First-principles data

compound & symmetry & system & functional & remark & result & lab value \\
\hline
CaZr2TeO8 & Cmmm & +3% biaxial strain in the (001) plane & r2SCAN & without LO-TO splitting & top zone-centre optical mode 735 cm^-1 & - \\
CaSrNI & #186 & - & r²SCAN+D4 & - & atomic volume 25 A^3/atom & - \\
Ni-Lu-Zn compound NiLuZn & #189 & - & PBEsol & - & volumetric mass density 10.14 g/cm3; mean NN distance 2.592 Å; lattice constant a 6.733 Å; cell length c 3.741 Å; ⟨dNN⟩ (Ni site, 12-fold coordination) 2.829 Å & - \\
tin tantalum niobium oxide Sn2TaNbO7 & #8 & - & r2SCAN & - & hole eff. mass (directional harmonic avg.) 0.873 m_e; Γ-point frequency of the computational cell's topmost phonon branch 836.6 cm^-1; mixing enthalpy with respect to C2/m Sn2Nb2O7 and C2/m Sn2Ta2O7 0.267 meV/atom & - \\
C49 ZrSi2 & - & -3% isotropic strain within the (001) plane & HSE06 & without LO-TO splitting & top zone-centre optical mode 459 cm^-1 & - \\
BaSbO3 & #148 & ε_biax = -2.25% in the (11-20) plane, all other strains zero & PBEsol & without LO-TO splitting & top zone-centre optical mode 599 cm^-1 & unstrained BaSbO3 (breathing-distorted cubic perovskite, Fm-3m): highest zone-centre phonon = 672 cm⁻¹ (powder, Raman scattering) \\
GaInPSb & #31 & - & AM05 & doubtful: it includes the strain energy of another functional's geometry & formation enthalpy -0.1 eV atom⁻¹ & - \\
K2AcLaTe4 & P2/m & - & HSE06 & - & theoretical smallest valence-to-conduction band gap at the same k-point 2.408 eV; hole eff. mass (directional harmonic avg.) 0.467 m_e & - \\
Ta2PtAl3 & P3m1 & - & PBEsol & - & min. optical phonon freq. at Γ (imag. as negative) -46.23 cm^-1 & - \\
Ca3Cu2Zn2P4 & P-3m1 & -3% uniaxial strain along [0001] & r²SCAN+rVV10 & - & atomic volume 18 A^3/atom & unstrained Ca3Cu2Zn2P4 (P-3m1): volume = 18.71 Å³/atom (diffraction) \\
bismuth oxide Bi4O7 & #2 & - & PBEsol & doubtful & static k value 38 & - \\
Na2SbO3F & #107 & - & r²SCAN+D3(BJ) & doubtful: it includes the strain energy of another functional's geometry & formation enthalpy -2.0 eV atom⁻¹ & - \\
tin selenide Sn5Se6 & #12 & - & HSE06 & - & formation enthalpy -0.4 eV atom⁻¹ & - \\
V-Sn compound VSn & #166 & at the lattice parameters of SiSn & PBEsol & - & near-Fermi-level density of states (DOS, window half-width ≈ 0.2 eV) 1.378 states/eV per atom; spin polarization around the Fermi energy 21.46 %; largest atomic spin magnetic moment 2.192 μ_B & - \\
ZrTiSe4 & P2/m & +3% biaxial strain in the (100) plane, other dimensions held & r²SCAN+D3(BJ) & - & theoretical bandgap 0.2 eV & - \\
MgSnO2 & I4mm & +0.5% biaxial strain in the (100) plane & LDA & - & atomic volume 17 A^3/atom & - \\
MgRhCu2 & P4/mmm & - & PBEsol & - & orientationally averaged ρλ figure of merit 9.201 10⁻¹⁶ Ω m²; ab-plane ρ × λ 9.240 10⁻¹⁶ Ω m²; ρ0λ along c 9.126 10⁻¹⁶ Ω m²; Poisson's ratio (Voigt–Reuss–Hill average) 0.324; aggregate compressional wave velocity VP 5.230 km/s; polycrystalline transverse sound velocity 2.668 km/s & - \\
Pd-Ni compound Pd4Ni & #139 & +2% strain along [110], no Poisson relaxation & r²SCAN-L & - & theoretical bandgap 0.0 eV & - \\
silver copper indium selenide AgCuIn2Se4 & #121 & - & v2-sregTM & - & theoretical bandgap 0.0 eV & AgCuIn2Se4 (alloy, I-42d): band gap = 1.14 eV (film, optical absorption) \\
Ir-In compound IrIn2 & #123 & - & RPA@r²SCAN & - & formation enthalpy -0.2 eV atom⁻¹ & - \\
calcium tungsten oxide CaWO4 & #88 & - & r2SCAN & - & GH 38.07 GPa; polycrystalline Young's modulus (Hill) 99.37 GPa; second-order elastic constant C11 152.3 GPa; second-order elastic constant C12 68.38 GPa; second-order elastic constant C13 47.98 GPa & shear modulus = 37 GPa, Young's modulus = 96 GPa, C11 = 146 GPa (tetragonal, single crystal, 298 K), C12 = 61 GPa (scheelite, single crystal, 298 K), C13 = 56.17 GPa (300 K, ultrasound velocities) \\
Pd-Al-In compound Pd9AlIn2 & #71 & +1.6% isotropic strain within the (001) plane & PBEsol & - & atomic volume 15 A^3/atom & - \\
GeTe2 & #14 & - & HSE06+D3(BJ) & - & atomic volume 30 A^3/atom & - \\
Ni-Pt compound NiPt2 & #139 & - & PET-OMat-S (machine-learned potential) & - & formation enthalpy -0.1 eV atom⁻¹ & - \\